Calculated properties

Formula & Symmetry & Case & lab value & Theory & Remark & Result \\
\hline
M-type LuTaO4 & C2/c & As substituting for Ta, 1 in 4 & - & LDA & - & computed widest gap near the Fermi level 4.202 eV; computed gap between filled and empty levels 4.202 eV \\
Ag₂KRbTe₂ & #164 & lead-for-silver substitution, site fraction 1/8 & - & revPBE0 & - & computed widest gap near the Fermi level 1.239 eV; computed gap between filled and empty levels 1.239 eV; net spin moment of the cell 1 μB; largest spin moment on one atom 0.287 μB \\
wurtz-kesterite ZnLi₂GeSe₄ & - & sodium-for-lithium substitution (site 1 of 2), site fraction 1/8 & undoped ZnLi2GeSe4 (Pc): band gap 2.5 eV (powder, diffuse reflectance) & DD-r²SCANH & - & computed widest gap near the Fermi level 3.459 eV; computed gap between filled and empty levels 3.459 eV \\
SnPb₃S₄ & #6 & - & - & r²SCAN0 & - & computed widest gap near the Fermi level 1.255 eV; computed gap between filled and empty levels 1.255 eV \\
RuLaBa₂O₆ & #148 & tungsten-for-ruthenium substitution, site fraction 1/4 & - & HSE & not the ground state & computed widest gap near the Fermi level 1.866 eV; computed gap between filled and empty levels 0.000 eV; net spin moment of the cell 8 μB; largest spin moment on one atom 2.000 μB \\
wolframite-type ScTaO4 & P2/c & Hf substituting for Ta, 12.5% Hf & - & OFR2 & - & computed widest gap near the Fermi level 4.096 eV; computed gap between filled and empty levels 0.000 eV \\
NaP₄N₇ & #15 & antimony-for-phosphorus substitution (site 1 of 2), site fraction 1/16 & - & HSE & - & computed widest gap near the Fermi level 4.626 eV; computed gap between filled and empty levels 4.626 eV \\
MnRaTeO₆ & #149 & neutral radium self-interstitial, calculated in a cell of 27 atoms & - & HSE & - & computed widest gap near the Fermi level 2.222 eV; computed gap between filled and empty levels 0.298 eV; net spin moment of the cell 7 μB; largest spin moment on one atom 2.507 μB \\
A-type yttrium(III) oxide & - & - & Y2O3 (Ia-3): band gap 5.5 eV & HSE & - & computed widest gap near the Fermi level 5.787 eV; computed gap between filled and empty levels 5.787 eV \\
β-H₃Fe₂O₃Cl & - & cobalt-for-iron substitution (4-fold site), site fraction 1/8 & - & r²SCAN & - & computed widest gap near the Fermi level 0.382 eV; computed gap between filled and empty levels 0.320 eV \\
PtHfSr₂O₆ & #12 & - & - & DD-RSH-CAM & - & computed widest gap near the Fermi level 4.759 eV; computed gap between filled and empty levels 4.759 eV \\
Zn₄Cd₂S₃Se₃ & #6 & - & - & HISS & - & computed widest gap near the Fermi level 2.609 eV; computed gap between filled and empty levels 2.609 eV \\
Cd4Zn2STe5 & P1 & Ga substituting for Zn (site 1 of 2), 1 in 6 & - & GGA-PBEsol & - & computed widest gap near the Fermi level 0.382 eV; computed gap between filled and empty levels 0.000 eV \\
wolframite-type scandium orthoniobate & - & potassium-for-scandium substitution, site fraction 1/8 & undoped ScNbO4 (monoclinic wolframite-type, P2/c): band gap 4.8 eV (powder, UV-vis diffuse reflectance) & AM05 & doubtful & computed widest gap near the Fermi level 2.628 eV \\
wurtzite CdS & P63mc & I substituting for S, 1 in 24 & undoped CdS (wurtzite, P63mc): band gap 2.42 eV (at Γ) & LDA & - & computed widest gap near the Fermi level 0.811 eV; computed gap between filled and empty levels 0.000 eV \\
HfPbK₂Se₄ & #10 & neutral vacant lead site, calculated in a cell of 32 atoms & - & HSE & - & computed widest gap near the Fermi level 1.292 eV; computed gap between filled and empty levels 0.117 eV \\
ZnYGeN₃ & #9 & - & - & HSE & - & computed widest gap near the Fermi level 3.593 eV; computed gap between filled and empty levels 3.593 eV \\
Pb₇S₂Se₃Te₂ & #2 & oxygen-for-selenium substitution (site 1 of 2), site fraction 1/6 & - & BEEF-vdW & - & computed widest gap near the Fermi level 0.724 eV; computed gap between filled and empty levels 0.724 eV \\
platinum ditelluride & - & titanium-for-platinum substitution in a sheet, site fraction 1/12 & - & HSE & - & computed widest gap near the Fermi level 0.879 eV; computed gap between filled and empty levels 0.879 eV \\
Ga₃In₄P₆As & #44 & antimony-for-phosphorus substitution (site 6 of 6), site fraction 1/12 & - & GGA-PBEsol & - & computed widest gap near the Fermi level 0.423 eV; computed gap between filled and empty levels 0.423 eV \\
AlGa₄In₃N₈ & #6 & neutral indium self-interstitial, calculated in a cell of 32 atoms & - & mTASK & - & computed widest gap near the Fermi level 1.385 eV; computed gap between filled and empty levels 0.000 eV \\
W₂S₃Te & - & selenium-for-sulfur substitution (site 2 of 3) in a sheet, 8.33% Se-doped & - & HISS & - & computed widest gap near the Fermi level 2.210 eV; computed gap between filled and empty levels 2.210 eV \\
Na2PdSe2 & Cmc21 & Cl substituting for Se (site 2 of 2), 12.5% Cl & - & DD-RSH-CAM & doubtful: a missing or small moment may come from starting with too little spin, or none & computed widest gap near the Fermi level 0.809 eV; computed gap between filled and empty levels 0.000 eV; net spin moment of the cell 0.000 μB; largest spin moment on one atom 0.000 μB \\
Ba2GeTe2F2 & P-4m2 & As substituting for Te, 1 in 8 & - & HSE & - & computed widest gap near the Fermi level 0.430 eV; computed gap between filled and empty levels 0.000 eV \\